First-principles data

In2GaAlSb4 [Pmm2] / DFT (LDA) / volume 30.9 Å³/atom
Ti<sub>2</sub>SnN<sub>3</sub>Br [No. 123] / DFT-PBEsol / volume 12.9 Å³/atom
Ru<sub>2</sub>RhNiAl<sub>4</sub> [No. 65] / DFT-PBEsol / volume 12.9 Å³/atom
AlB<sub>5</sub>N<sub>6</sub> [No. 8] / rev-vdW-DF2 / volume 8.7 Å³/atom
pyrite-type nickel diarsenide [No. 205] / DFT-PBE / volume 16.2 Å³/atom; vs measured: volume = 16.01 Å³/atom (diffraction)
Pd<sub>3</sub>IrPt<sub>2</sub>Ge<sub>3</sub> [No. 6] / PET-OMat-S (machine-learned potential) / volume 15.6 Å³/atom
vacancy-ordered double perovskite Rb2WCl6 [Fm-3m] / PET-OMAD-S (machine-learned potential) / volume 26.5 Å³/atom; vs measured: volume = 27.42 Å³/atom (293 K, diffraction)
ordered Mg<sub>0.5</sub>Hg<sub>0.5</sub>Se<sub>0.5</sub>Te<sub>0.5</sub> [No. 156] / DFT-PBEsol / volume 30.9 Å³/atom
PtNi<sub>3</sub> [No. 123] / EAM (force field) / volume 11.6 Å³/atom
ordered Cs<sub>0.25</sub>Rb<sub>0.75</sub>BaI<sub>3</sub> [No. 6] / DFT-PBEsol / volume 46.0 Å³/atom
ordered Mg<sub>0.4</sub>Zn<sub>0.6</sub>Te [No. 160] / PBE+D3 / volume 31.3 Å³/atom
ordered BiSbS<sub>1.5</sub>Se<sub>1.5</sub> [No. 8] / PET-OMat-S+D3(BJ) (machine-learned potential) / volume 26.1 Å³/atom
Cu<sub>3</sub>ZnO<sub>4</sub> [No. 47] / DFT-PBEsol / volume 9.3 Å³/atom
Li2AgBr3 [C2/m] / MACE-MPA-0 (machine-learned potential) / volume 22.7 Å³/atom
TiVO<sub>4</sub> [No. 31] / DFT-PBEsol / volume 16.0 Å³/atom
NbSiC<sub>2</sub> [No. 156] / SevenNet-l3i5 (machine-learned potential) / volume 12.4 Å³/atom